First-principles data

[r2SCAN] In4AlGaAs6 [Cm]: theoretical energy gap = 0.56 eV
[SCC-DFTB (tight binding)] hcp Ag [P63/mmc], (0001) surface, 14.1 Å film: theoretical energy gap = 0.00 eV [measured: bulk Ag (phase not stated): band gap = 0 eV (a metal, no gap)]
[HSE06@PBE] Ge4SSe3 [Pmc21], sheet, 2 layers: theoretical energy gap = 1.59 eV [measured: GeS0.25Se0.75 (alloy, Pnma): band gap = 1.27 eV (nanostructure, diffuse reflectance)]
[MS2] GaAl4P3As2 [Imm2]: theoretical energy gap = 1.78 eV
[GLLB-SC] δ-GaSe, 2D sheet, N = 3 layers: theoretical energy gap = 2.11 eV [measured: GaSe (P63mc): band gap = 3.5 eV (film, 1 layer, 77 K, scanning tunnelling spectroscopy)]
[r2SCAN] (111)-oriented fluorite CaF2 surface, 6.2 Å slab: theoretical energy gap = 7.53 eV [measured: bulk CaF2 (Fm-3m): band gap = 12.0 eV (approximate value)]
[HSE06@PBE] Ta2O5 [Cmmm], (010) surface, 13.0 Å film: theoretical energy gap = 2.84 eV [measured: bulk Ta2O5 (phase not stated): band gap = 4.0 eV]
[PBE] (100)-oriented polar orthorhombic HfO2 surface [Pca21], 5.3 Å slab: theoretical energy gap = 4.12 eV [measured: bulk HfO2 (P21/c): band gap = 5.9 eV]
[PBEsol] rock-salt NbC [Fm-3m], (001) surface, 11.1 Å film: theoretical energy gap = 0.00 eV [measured: bulk NbC (NaCl type, Fm-3m): band gap = 0 eV (a metal, no gap)]
[rev-vdW-DF2] SrSnS2 [P21/c], (010) surface, 17.5 Å film: theoretical energy gap = 1.59 eV
[r2SCAN] (11-20)-oriented Li5NCl2 surface [R-3m], 5.4 Å slab: theoretical energy gap = 1.98 eV
[HSEsol] SnBiSbTe4 [R3m], 2D sheet, 1-layer-thick film: theoretical energy gap = 0.88 eV
[revPBE+D3] (110)-oriented zinc-blende CdTe surface [F-43m], 6.8 Å slab: theoretical energy gap = 1.74 eV [measured: bulk CdTe (F-43m): band gap = 1.56 eV (bulk)]
[GLLB-SC] (100)-oriented PbFCl-type BaFI surface, 11.5 Å slab: theoretical energy gap = 6.92 eV
[r2SCAN+D3(BJ)] (010)-oriented Sc3AlN4 surface [C2/m], 7.7 Å slab: theoretical energy gap = 0.89 eV
[HSE06@PBE] SiC [P-6m2]: theoretical energy gap = 1.32 eV [measured: SiC (4H polytype, P63mc): band gap = 3.26 eV]
[vdW-DF-C09] Zr2HfTiGe4Si4 [C2]: theoretical energy gap = 0.00 eV
[PBE+D3(BJ)] 4H-SnS2 [P63mc], sheet, 4 layers: theoretical energy gap = 1.28 eV [measured: bulk SnS2 (4-layer polytype, P63mc): band gap = 2.22 eV (optical absorption)]
[LAK] Ta2WMoAl12 [Pmmm]: theoretical energy gap = 0.00 eV
[r2SCAN] YNi2 [Fd-3m]: theoretical energy gap = 0.00 eV
[r2SCAN] ZnAs [Pbca], (001) surface, 3.8 Å film: theoretical energy gap = 1.26 eV [measured: bulk ZnAs (Pbca): band gap = 0.9 eV (diffuse reflectance)]
[LDA] GeSb2Se4 [R3m]: theoretical energy gap = 0.26 eV
[HSE06@PBE] Y2O3 [R-3c], (0001) surface, 10.1 Å film: theoretical energy gap = 3.79 eV [measured: bulk Y2O3 (cubic, Ia-3): band gap = 5.6 eV]
[HSE06] As2Sb2SeTe5 [Pm], 2D sheet, 1-layer-thick film: theoretical energy gap = 0.99 eV
[r2SCAN+D3(BJ)] HfSnS2Se2 [P2/m], 2D sheet, 1-layer-thick film: theoretical energy gap = 0.30 eV
[GLLB-SC] Mg2GeSnN4 [Pc]: theoretical energy gap = 3.25 eV
[HSE03] W2MoSi6 [C222], (001) surface, 19.8 Å film: theoretical energy gap = 0.00 eV
[mBJ] RbO3Cl [R3m]: theoretical energy gap = 7.04 eV
[HSE06@PBE] β-AgAlO2: theoretical energy gap = 2.34 eV [measured: band gap = 2.95 eV (powder)]
[LDA (VWN)] NiTi, (010) film, about 10 Å thick, with Pt for the outermost Ni: theoretical energy gap = 0.00 eV
[PBEsol] (001)-oriented ScAlN2 surface [I41/amd], 8.3 Å slab: theoretical energy gap = 1.23 eV
[HSE06@PBE] SrCaSi [Pnma]: theoretical energy gap = 0.84 eV